DFT results

According to PET-OMat-S (machine-learned potential), trigonal Ga2AlAs3 (P3m1) (lattice fixed to that of In2AlAs3) has a second-order elastic constant C44 of 30.41 GPa, a Voigt-Reuss-Hill Poisson ratio ν_VRH of 0.077, a v_L (polycrystal) of 4.287 km/s, a transverse acoustic velocity v_T in polycrystalline form of 2.903 km/s and a Debye temperature Θ_D from the average sound velocity of 312.4 K.
At the CHGNet 0.3.0 (machine-learned potential) level, hexagonal tungsten phosphide (P-6m2) shows a second-order elastic constant C44 of 35.13 GPa, a Voigt-Reuss-Hill Poisson ratio ν_VRH of 0.419, a v_L (polycrystal) of 4.411 km/s, a transverse acoustic velocity v_T in polycrystalline form of 1.644 km/s and a Debye temperature Θ_D from the average sound velocity of 228.1 K. Experiment gives WP (Pnma) a Debye temperature of 472 K (single crystal, calorimetric, low-temperature specific heat).
At the MACE-MPA-0 (machine-learned potential) level, tetragonal ZrZn2In (P4/mmm) shows a second-order elastic constant C44 of 70.80 GPa, a Voigt-Reuss-Hill Poisson ratio ν_VRH of 0.241, a v_L (polycrystal) of 4.834 km/s, a transverse acoustic velocity v_T in polycrystalline form of 2.825 km/s and a Debye temperature Θ_D from the average sound velocity of 353.0 K.
At the PET-OMat-S (machine-learned potential) level, rhombohedral Mn2Co4GeSb (R-3m) shows a second-order elastic constant C44 of 69.44 GPa.
According to Stillinger-Weber (force field), tetragonal HgZn2SeTe2 (I-4m2) has a second-order elastic constant C44 of 27.55 GPa, a Voigt-Reuss-Hill Poisson ratio ν_VRH of 0.336, a v_L (polycrystal) of 3.565 km/s, a transverse acoustic velocity v_T in polycrystalline form of 1.772 km/s and a Debye temperature Θ_D from the average sound velocity of 194.9 K.
According to PET-OMat-S (machine-learned potential), trigonal Hg3S2Se (P3m1) (lattice fixed to that of Cd3S2Se) has a second-order elastic constant C44 of 13.35 GPa, a Voigt-Reuss-Hill Poisson ratio ν_VRH of 0.366, a v_L (polycrystal) of 3.146 km/s, a transverse acoustic velocity v_T in polycrystalline form of 1.448 km/s and a Debye temperature Θ_D from the average sound velocity of 161.2 K.
According to GFN1-xTB (tight binding), Al5PAs4 (R3m) has a second-order elastic constant C44 of 25.28 GPa, a Voigt-Reuss-Hill Poisson ratio ν_VRH of 0.310, a Vickers hardness (empirical model) of 4.448 GPa, a v_L (polycrystal) of 5.465 km/s, a transverse acoustic velocity v_T in polycrystalline form of 2.868 km/s and a Debye temperature Θ_D from the average sound velocity of 343.0 K.
According to MACE-MPA-0 (machine-learned potential), Zn2SnGeO6 (R3) has a second-order elastic constant C44 of 75.60 GPa, a Voigt-Reuss-Hill Poisson ratio ν_VRH of 0.305, a v_L (polycrystal) of 6.766 km/s, a transverse acoustic velocity v_T in polycrystalline form of 3.582 km/s and a Debye temperature Θ_D from the average sound velocity of 539.0 K.
According to PET-OMat-S (machine-learned potential), tetragonal Hf2WC3 (I4/mmm) has a second-order elastic constant C44 of 156.9 GPa.
At the PBE level, cubic Ta2MoOs (Fm-3m) shows a second-order elastic constant C44 of 113.5 GPa, a Voigt-Reuss-Hill Poisson ratio ν_VRH of 0.284, a v_L (polycrystal) of 5.213 km/s, a transverse acoustic velocity v_T in polycrystalline form of 2.865 km/s and a Debye temperature Θ_D from the average sound velocity of 374.1 K.
According to PBE, B2 AgMg (Pm-3m) has a second-order elastic constant C44 of 49.05 GPa. Experiment gives AgMg (Pm-3m) a C44 of 51.7 GPa (beta', single crystal, 77 K).
At the PBEsol level, trigonal ordered Zn0.5Hg0.5Te (P3m1) (lattice fixed to that of CdHgTe2) shows a second-order elastic constant C44 of 14.86 GPa, a Voigt-Reuss-Hill Poisson ratio ν_VRH of 0.244, a v_L (polycrystal) of 2.793 km/s, a transverse acoustic velocity v_T in polycrystalline form of 1.624 km/s and a Debye temperature Θ_D from the average sound velocity of 164.9 K.
According to PET-OMat-S+D3(BJ) (machine-learned potential), wurtzite indium antimonide (P6_3mc) has a second-order elastic constant C44 of 13.67 GPa, a Voigt-Reuss-Hill Poisson ratio ν_VRH of 0.306, a Vickers hardness (empirical model) of 2.525 GPa, a v_L (polycrystal) of 3.273 km/s, a transverse acoustic velocity v_T in polycrystalline form of 1.729 km/s and a Debye temperature Θ_D from the average sound velocity of 175.7 K. Experimentally, InSb (F-43m) has a Knoop hardness of 220 kgf/mm² (25 g load, orientation-dependent), a longitudinal speed of sound of 3.66 km/s (298 K), a transverse speed of sound of 1.91 km/s (293 K) and a Debye temperature of 206 K (calorimetric). Experimentally, InSb (sphalerite, F-43m) has a Poisson's ratio of 0.27.
According to PET-MAD-S 1.6 (machine-learned potential), trigonal TiSiC2 (P3m1) has a second-order elastic constant C44 of 74.39 GPa, a Voigt-Reuss-Hill Poisson ratio ν_VRH of 0.256, a v_L (polycrystal) of 9.555 km/s, a transverse acoustic velocity v_T in polycrystalline form of 5.476 km/s and a Debye temperature Θ_D from the average sound velocity of 799.5 K.
At the PBE level, Pt (Fm-3m) shows a second-order elastic constant C44 of 66.21 GPa, a Voigt-Reuss-Hill Poisson ratio ν_VRH of 0.395, a v_L (polycrystal) of 3.956 km/s, a transverse acoustic velocity v_T in polycrystalline form of 1.650 km/s and a Debye temperature Θ_D from the average sound velocity of 222.2 K. In experiments on Pt (Fm-3m), the C44 is 76 GPa (fcc), the Poisson's ratio is 0.3961 (298 K, quasi-isotropic), the longitudinal speed of sound is 3.96 km/s (298 K), the transverse speed of sound is 1681 m/s (polycrystal, 293 K) and the Debye temperature is 225 K (fcc, 298 K).
At the PBEsol level, cubic InW3 (Fm-3m) shows a second-order elastic constant C44 of 138.5 GPa and a Voigt-Reuss-Hill Poisson ratio ν_VRH of 0.412.
According to PET-MAD-S 1.6+D3(BJ) (machine-learned potential), GaIn2SbAs2 (I-4m2) has a second-order elastic constant C44 of 35.39 GPa, a Voigt-Reuss-Hill Poisson ratio ν_VRH of 0.287, a Vickers hardness (empirical model) of 4.100 GPa, a v_L (polycrystal) of 4.016 km/s, a transverse acoustic velocity v_T in polycrystalline form of 2.195 km/s and a Debye temperature Θ_D from the average sound velocity of 239.9 K.
According to PET-OMat-S (machine-learned potential), tetragonal MnFe3Pt4 (I4/mmm) (remark: not the ground state) has a second-order elastic constant C44 of 99.85 GPa, a Voigt-Reuss-Hill Poisson ratio ν_VRH of 0.317, a v_L (polycrystal) of 4.298 km/s, a transverse acoustic velocity v_T in polycrystalline form of 2.226 km/s and a Debye temperature Θ_D from the average sound velocity of 306.4 K.
At the SevenNet-0 (machine-learned potential) level, hexagonal CoCu (P6_3/mmc) shows a second-order elastic constant C44 of 39.92 GPa, a Voigt-Reuss-Hill Poisson ratio ν_VRH of 0.347, a v_L (polycrystal) of 4.931 km/s, a transverse acoustic velocity v_T in polycrystalline form of 2.384 km/s and a Debye temperature Θ_D from the average sound velocity of 354.2 K.
At the MACE-MPA-0+D3(BJ) (machine-learned potential) level, Si2CO2 (I-4m2) (remark: doubtful: it relaxed to a cell whose proportions differ from the given one's by over 8%) shows a second-order elastic constant C44 of 6.14 GPa and a Voigt-Reuss-Hill Poisson ratio ν_VRH of 0.299.
At the PET-MAD-S 1.6 (machine-learned potential) level, trigonal SnSi5 (P3m1) (lattice fixed to that of GeSi5) shows a second-order elastic constant C44 of 38.79 GPa.
At the SevenNet-0 (machine-learned potential) level, rhombohedral Fe2Co3Pd3 (R-3m) shows a second-order elastic constant C44 of 28.34 GPa.
At the PET-OMat-S (machine-learned potential) level, ScTiN2 (P4/mmm) shows a second-order elastic constant C44 of 160.8 GPa, a Voigt-Reuss-Hill Poisson ratio ν_VRH of 0.213, a v_L (polycrystal) of 9.592 km/s, a transverse acoustic velocity v_T in polycrystalline form of 5.792 km/s and a Debye temperature Θ_D from the average sound velocity of 871.2 K.
According to MACE-MPA-0 (machine-learned potential), trigonal CuZn3O4 (P3m1) has a second-order elastic constant C44 of 25.58 GPa, a Voigt-Reuss-Hill Poisson ratio ν_VRH of 0.388, a v_L (polycrystal) of 5.568 km/s, a transverse acoustic velocity v_T in polycrystalline form of 2.381 km/s and a Debye temperature Θ_D from the average sound velocity of 347.4 K.
At the LDA level, cubic CuAl3 (Pm-3m) shows a second-order elastic constant C44 of 30.11 GPa, a Voigt-Reuss-Hill Poisson ratio ν_VRH of 0.331, a v_L (polycrystal) of 6.170 km/s, a transverse acoustic velocity v_T in polycrystalline form of 3.099 km/s and a Debye temperature Θ_D from the average sound velocity of 425.2 K.
According to SevenNet-l3i5 (machine-learned potential), hexagonal Nb3Co3GeSi2 (P-6) has a second-order elastic constant C44 of 105.6 GPa, a Voigt-Reuss-Hill Poisson ratio ν_VRH of 0.345, a v_L (polycrystal) of 6.257 km/s, a transverse acoustic velocity v_T in polycrystalline form of 3.044 km/s and a Debye temperature Θ_D from the average sound velocity of 423.8 K.
According to MACE-MPA-0 (machine-learned potential), trigonal SrAl2TiO6 (P-3m1) has a second-order elastic constant C44 of 96.60 GPa.
At the RPBE level, 2H-gallium arsenide shows a second-order elastic constant C44 of 30.07 GPa, a Voigt-Reuss-Hill Poisson ratio ν_VRH of 0.223, a Vickers hardness (empirical model) of 5.554 GPa, a v_L (polycrystal) of 4.603 km/s, a transverse acoustic velocity v_T in polycrystalline form of 2.749 km/s and a Debye temperature Θ_D from the average sound velocity of 311.1 K. Experiment gives GaAs (F-43m) a Poisson's ratio of 0.24, a Knoop hardness of 750 kgf/mm² (50 g load), a longitudinal speed of sound of 5150 m/s, or 5.15 km/s, a transverse speed of sound of 3.35 km/s (single crystal, 300 K, piezoelectrically active shear mode) and a Debye temperature of 344 K (0 K).
According to MACE-MPA-0 (machine-learned potential), hexagonal NiInSn2 (P-6m2) has a second-order elastic constant C44 of 21.95 GPa, a Voigt-Reuss-Hill Poisson ratio ν_VRH of 0.359, a v_L (polycrystal) of 3.267 km/s, a transverse acoustic velocity v_T in polycrystalline form of 1.533 km/s and a Debye temperature Θ_D from the average sound velocity of 180.6 K.
According to MACE-MPA-0 (machine-learned potential), rhombohedral PtNiCu2 (R3m) has a second-order elastic constant C44 of 57.81 GPa, a Voigt-Reuss-Hill Poisson ratio ν_VRH of 0.326, a v_L (polycrystal) of 4.697 km/s, a transverse acoustic velocity v_T in polycrystalline form of 2.387 km/s and a Debye temperature Θ_D from the average sound velocity of 339.3 K.
According to PET-OMat-S (machine-learned potential), trigonal HfWN2 (P3m1) has a second-order elastic constant C44 of 24.43 GPa, a Voigt-Reuss-Hill Poisson ratio ν_VRH of 0.421, a v_L (polycrystal) of 4.592 km/s, a transverse acoustic velocity v_T in polycrystalline form of 1.700 km/s and a Debye temperature Θ_D from the average sound velocity of 241.5 K.
According to PET-OMAD-S (machine-learned potential), rhombohedral BiInS3 (R3c) has a second-order elastic constant C44 of 18.30 GPa, a Voigt-Reuss-Hill Poisson ratio ν_VRH of 0.371, a v_L (polycrystal) of 3.794 km/s, a transverse acoustic velocity v_T in polycrystalline form of 1.719 km/s and a Debye temperature Θ_D from the average sound velocity of 198.9 K.